- PbO (plumbous oxide) (I4/m), +1.2% [100]/[001] shear strain: HISS theoretical smallest direct gap 2.711 eV; vs observed: unstrained PbO (P4/nmm): smallest direct gap = 2.84 eV (300 K, optical absorption)
- WSi<sub>2</sub> (tungsten silicide) (Fmmm): r²SCAN density of states within about 0.4 eV of the Fermi level 0.100 states/eV per atom